DFT results

Q: What does r2SCAN+rVV10 give for hexagonal ordered InSe0.5S0.5 (space group P-6m2, #187) (biaxially strained by -2% in the (0001) plane)?
A: The calculated smallest direct gap is 1.341 eV.

Task: estimate the PBE0@PBE result for tetragonal BaSrZr2O6 (space group P4/mmm, #123).
Answer: calculated smallest direct gap 5.911 eV

Q: What does WC give for cubic Li3Pb (space group Fm-3m, #225) (fixed Li3Au cell)?
A: The density of states within about 0.2 eV of the Fermi level is 0.266 states/eV per atom and the mean Fermi velocity is 9.456 10⁵ m/s.

Q: What does SevenNet-l3i5 (machine-learned potential) give for tetragonal Ta2O5 (tantalum(V) oxide) (space group I4/mmm, #139) (at p = 1.5 GPa)?
A: The volume is 19.1 Å³/atom.
In the lab, Ta2O5 (Pmmm) at ambient pressure shows a volume of 12.73 Å³/atom (diffraction).

Task: estimate the SevenNet-l3i5 (machine-learned potential) result for trigonal Mg3SSe2 (space group P3m1, #156) (under uniaxial strain of -1% in the [11-20] direction).
Answer: energy relative to the unstrained cell 0.396 meV/atom and uniaxial stress, positive in tension -0.495 GPa

Q: What does r²SCAN give for rutile germanium oxide (biaxially strained by -1% in the (100) plane)?
A: The hole mass (harmonic mean over directions) is 1.326 m_e, the energy relative to the unstrained cell is 2.722 meV/atom and the mean in-plane stress, positive in tension is -4.337 GPa.

Task: estimate the PET-MAD-S 1.6 (machine-learned potential) result for monoclinic Mg5ZnO6 (space group C2/m, #12) (biaxially strained by -3% in the (001) plane).
Answer: energy relative to the unstrained cell 21.54 meV/atom and mean in-plane stress, positive in tension -12.95 GPa

Task: estimate the PET-OMat-S (machine-learned potential) result for tetragonal HfSiSe (hafnium silicon selenide) (space group P4/nmm, #129) (biaxially strained by +2% in the (001) plane).
Answer: lowest optical phonon at the zone centre (negative if imaginary) 88.97 cm⁻¹

Task: estimate the PBE result for orthorhombic Ga4P2AsSb (space group Amm2, #38) (+3% uniaxial deformation along [100], cell otherwise fixed).
Answer: energy relative to the unstrained cell 7.539 meV/atom and uniaxial stress, positive in tension 3.269 GPa

Task: estimate the PBE+D3(BJ) result for rhombohedral Cd2PI (space group R3m, #160) (remark: doubtful: the gap is so narrow that the bands may be crossed or inverted).
Answer: calculated band gap 0.13 eV

Task: estimate the r²SCAN result for tetragonal Sr2TiMoO6 (space group P4/mmm, #123) (remark: doubtful: it includes the strain energy of another functional's geometry).
Answer: formation energy -3.05 eV/atom

Q: What does SCAN give for tetragonal SrAgNiAs2 (space group I-4m2, #119) (+2% biaxial strain in (001), no Poisson relaxation)?
A: The density of states within about 0.2 eV of the Fermi level is 0.380 states/eV per atom.

Q: What does PBE give for tetragonal ordered Hf0.75Zr0.25O2 (space group P-4m2, #115) (biaxially strained by +3% in the (110) plane)?
A: The strain normal to the (110) plane is -1.207 %.

Task: estimate the PBEsol result for hexagonal Sc12MnCoTe4 (space group P-62m, #189) (biaxially strained by +0.75% in the (0001) plane).
Answer: volume 21.1 Å³/atom

Task: estimate the PBEsol result for MgAgAs-type ErNiSb (biaxially strained by -0.75% in the (001) plane).
Answer: density 9.537 g/cm³, mean distance to the nearest neighbour 2.699 Å, shortest distance from Er to its first shell of neighbours 2.699 Å, longest distance from Er to its first shell of neighbours 2.699 Å and strain normal to the (001) plane 0.356 %

Task: estimate the PBEsol result for orthorhombic Sb3GaPAs3 (space group Pmm2, #25) (fixed In3GaPAs3 cell).
Answer: mean distance to the nearest neighbour 2.540 Å and mean distance from the Sb site to its 4 nearest neighbours 2.737 Å